DFT results

Crystal  Symmetry  System  experiment  Method  Volume per atom [Å3/atom]
K₄RuIrO₆  C2  -  -  SevenNet-l3i5 (machine-learned potential)  14.7
PdAuSn₈  C222  biaxial ε∥ = -0.75%, (001) plane  -  DFT (r2SCAN)  24.6
Sc₂Cd₂CP₂  P6̄m2  -  -  PET-OMAD-S (machine-learned potential)  18.7
Cd₃HgTe₄  Pm  -  -  PBE+D3(BJ)  34.8
InTaO₄  Cmmm  biaxial ε∥ = +2%, (100) plane  unstrained InTaO4 (P2/c): volume = 11.98 Å³/atom (diffraction)  DFT-PBE  13.2
ScMn5Sn2C2  I4/mmm  -1.5% biaxial strain in the (110) plane  -  DFT-PBE  14.1
ScAlO₃  R32  biaxial ε∥ = +0.75%, (101̄0) plane  unstrained ScAlO3 (Pnma): volume = 9.30 Å³/atom (293 K, diffraction)  PET-OMAD-S (machine-learned potential)  10.1
Ni₃Ag₃Sn₂  Amm2  -  -  vdW-DF-cx  15.5
Sr2MgWO6  Fm-3m  -  -  SevenNet-l3i5 (machine-learned potential)  12.9
layered hexagonal ScN  -  [0001] axis strained uniaxially by -1%  unstrained ScN (Fm-3m): volume = 11.39 Å³/atom (diffraction)  PET-MAD-S 1.6 (machine-learned potential)  13.2
Nb  Im-3m  -  volume = 18.07 Å³/atom (diffraction)  DFT (LDA)  17.1
6H-SiC  -  -  volume = 10.36 Å³/atom (6-layer polytype, diffraction)  DFT-PBE  10.5